Calculated properties

HSE03 predicts that a neutral missing Ga atom (v_Ga) (site 1 of 3) in Al1 Ga3 In1 P5 [R3m] (calculated in a cell of 40 atoms) (remark: doubtful: the moment doesn't fit the electron count, so bands are partly filled on this k-mesh) has a calculated widest gap near the Fermi level of 0.987 eV, a calculated gap between filled and empty levels of 0.000 eV, a net spin moment of the cell of 2 μB and a largest spin moment on one atom of 0.342 μB. GGA-PBEsol predicts that a (110)-oriented rock salt LuSe surface (film 5.9 angstroms in thickness) has a mean distance to the nearest neighbour of 2.723 Å, a distance between the film's outermost nuclei of 4.093 Å and a shortest distance between two atoms of 2.665 Å. GGA-PBEsol predicts that the neutral vacancy (v_Ge) in hexagonal-diamond Ge (36-atom simulation cell, +1.2% equibiaxial strain parallel to (0001)) has a calculated gap between filled and empty levels of 0.000 eV. GGA-PBEsol predicts that a (100)-oriented ordered W₀.₅Mo₀.₅Si₂ surface [C2/m] (film 8.1 angstroms in thickness) has a work function of 4.50 eV. GGA-PBEsol gives Sc3In3Ga2BAl3N12 [P3] a formation energy of -0.85 eV/atom. GGA-PBE predicts that O1 P2 Si2 [Cmc2₁] has a static dielectric constant of 9.8. r²SCAN predicts that the (001) surface of Cu2NiSn [Cmcm] (4.3 Å film) (remark: doubtful) has a density of states within about 0.2 eV of the Fermi level of 0.604 states/eV per atom. MS2 predicts that a substitutional O impurity at the N site (O_N) (next to 1 Ge and 2 Si) in ordered Ge₀.₅Si₂.₅N₄ [I4̄] (1-in-16 replacement) has a calculated widest gap near the Fermi level of 2.112 eV and a calculated gap between filled and empty levels of 0.000 eV. GGA-PBEsol predicts that the (110) surface of B2 AlPd [Pm-3m] (10.8 Å film) has a density of states within about 0.2 eV of the Fermi level of 0.343 states/eV per atom. Experimentally, W0.5Mo0.5S2 (R3m) has an optical gap of 1.87 eV (nanostructure, 1 layer, 295 K, reflectance contrast). PBE+D3(BJ) gives a neutral F interstitial (Fᵢ) in ordered W₀.₅Mo₀.₅S₂ [R3m] (calculated in a cell of 24 atoms) a calculated widest gap near the Fermi level of 0.748 eV and a calculated gap between filled and empty levels of 0.000 eV. GGA-PBE predicts that Zn substituting for B in BAlSb2 [R3m] (1 in 7) has a substitution energy of -1.79 eV. r²SCAN predicts that the (010) surface of GeSc2Se2Te2 [Imm2] (14.2 Å film) (remark: doubtful: it includes the strain energy of another functional's geometry) has a surface energy of 0.29 J/m2.